Calculated properties

## beta-GaSe, freestanding sheet, 2L
PBE0@PBE results
calculated band gap E_g: 2.91 eV
lab value: GaSe (P63/mmc): optical gap = 3.3 eV (nanostructure, 1 layer, cathodoluminescence)

## GeSiW (I4mm), substitutional Al impurity at the Ge site (Al_Ge), on 1 of 9 sublattice sites
GGA-PBE results
energy of substitution: -0.67 eV

## scheelite-type YAsO4 (I41/a), Ca substituting for Y, 1 in 4
GGA-PBEsol results
M_tot per cell: 1 μB
maximum spin magnetic moment on a single atom: 0.071 μB

## Pd-Ni compound Pd5Ni (P-3m1), (10-10) slab, 7.2 Å thick
PET-OMat-S (machine-learned potential) results
surface energy: 1.50 J/m²

## ordered TiVSi0.5Ge1.5 (Fmm2)
GGA-PBE results
mean atomic volume: 15.2 Å³ per atom

## L12 Ir3Zr
PET-OMat-S (machine-learned potential) results
formation enthalpy: -0.75 eV per atom

## rock-salt TiN (Fm-3m), (110) surface, 6.0 Å film
PET-OMat-S (machine-learned potential) results
surface energy: 2.68 J/m²

## AlAsGeSe (P4/mmm)
PET-OMat-S (machine-learned potential) results
formation enthalpy: -0.19 eV per atom

## ordered PbSe0.6Te0.4(100) surface (C2/m), 6.4 Å thick
GGA-PBEsol results
IP: 4.70 eV

## aluminum gallium oxide AlGaO3 (P-1), substitutional Pb impurity at the Al site (Pb_Al), on 1 of 6 sublattice sites
GGA-PBE results
maximum spin magnetic moment on a single atom: 0.416 μB

## cubic Cl2Sr(111) surface, 4.0 Å thick
r2SCAN+rVV10+SOC results
IP: 7.55 eV

## 2H-Te2V, freestanding sheet, 1-layer-thick film
LDA results
remark: doubtful: it includes the strain energy of another functional's geometry
formation enthalpy: -0.22 eV per atom